Compound  Space group  System  Method  Remark  Result  expt.
scandium zirconium titanium oxide (Sc4ZrTiO2)  P-6m2  periodic 1/1 multilayer  PBEsol  -  cell volume per atom 16.1 Å3/atom  -
hafnium vanadium selenide (HfVSe4)  P-3m1  -  HSE06+D3(BJ)  -  highest spin moment of any atom 1.343 Bohr magnetons  -
potassium niobium oxide  Amm2  -  r2SCAN  doubtful  harmonic average of the effective mass of holes over crystal directions 1.615 m_0  -
Nb4Se3S3  P-1  periodic 2/2 multilayer  r2SCAN  -  D_calc 5.987 g/cm³; mean distance to the closest neighbouring atom 2.486 Å; lattice parameter a 6.376 Å; b-axis lattice constant 6.900 Å; lattice parameter c 9.129 Å; average distance from Se to its 3 nearest neighbors 2.641 Å  -
zirconium tantalum vanadium germanide (ZrTaV2Ge2)  P4mm  -  PET-OMat-S (machine-learned potential)  -  compression modulus 165 GPa  -
barium magnesium bismuth hydride (BaMgBiH)  P4/nmm  -  r2SCAN  -  cell volume per atom 26.6 Å3/atom  -
ZrTiTaVN2  Pma2  periodic 2/2 multilayer  PET-OMat-S (machine-learned potential)  -  formation enthalpy -1.16 eV per atom  -
tetragonal yttrium disilicide  -  -  mBEEF  -  D(E) averaged from about 0.4 eV below to about 0.4 eV above EF 0.416 states/eV per atom  -
Ni-Zr compound NiZr  P21/m  -  PET-OMat-S (machine-learned potential)  -  formation enthalpy -0.48 eV per atom  NiZr (Cmcm): formation enthalpy -97.1 kJ/mol (powder, calorimetry)
Pb3SnSe2Te2  Cm  -  r2SCAN  doubtful  electron band mass 0.22 m_0  -
Nb-Zn-Tl compound NbZn2Tl  P4/mmm  -  revTPSS  -  reflectivity R(λ = 589 nm) 50.22 %; refractive index at 589 nm 3.790; Im(ñ) at 589 nm 2.740; refractive index at 193 nm 0.910; Im(ñ) at 193 nm 3.102  -
calcium platinum rhodium silicide (Ca2PtRhSi2)  P-4m2  periodic 1/1 multilayer  r2SCAN  -  formation enthalpy -0.87 eV per atom  -
Sr2SiGeO6  P4/mmm  periodic 1/1 multilayer  SevenNet-l3i5 (machine-learned potential)  -  formation enthalpy -2.44 eV per atom  -
BaPdRuSiGe  C222  periodic 1/1 multilayer  PBEsol  -  formation enthalpy -0.64 eV per atom  -
Cr3Au  Pm-3n  -  OFR2  doubtful: it includes the strain energy of another functional's geometry  formation enthalpy 0.37 eV per atom  -
Ti-Ir-Rh-Zn compound TiIrRhZn  F-43m  -  SCAN  doubtful: the average over energy may be far from the value at the Fermi level itself, and can even change the other way  D(E) averaged from about 0.4 eV below to about 0.4 eV above EF 0.237 states/eV per atom  -
rock-salt muriate of potash  Fm-3m  -  QSGW  -  calculated bandgap 9.16 eV  band gap 8.5 eV (NaCl structure, approximate value)
Cd2SiGeN4  P2221  2 + 2 superlattice  LAK  -  electron band mass 0.22 m_0  -
Au-Ti compound Au2Ti  Cmcm  -  PBEsol  -  D(E) averaged from about 0.4 eV below to about 0.4 eV above EF 0.883 states/eV per atom; spin polarization ratio near the Fermi energy 6.70 %; highest spin moment of any atom 0.497 Bohr magnetons  -
cobalt distannide  I4/mcm  -  SevenNet-0 (machine-learned potential)  -  formation enthalpy -0.10 eV per atom  -
nickel monocarbide  Cmcm  -  PET-OMat-S (machine-learned potential)  -  cell volume per atom 8.3 Å3/atom  -
Sc6In2CN  P4/mmm  periodic 1/1 multilayer  MACE-MPA-0 (machine-learned potential)  -  formation enthalpy -0.92 eV per atom  -
Rb2Al2AsP  P2/c  2 + 2 superlattice  HSE06  -  cell volume per atom 27.0 Å3/atom  -
Mo-Co-Pt compound Mo2CoPt  I4/mmm  -  LAK  -  calculated bandgap 0.00 eV  -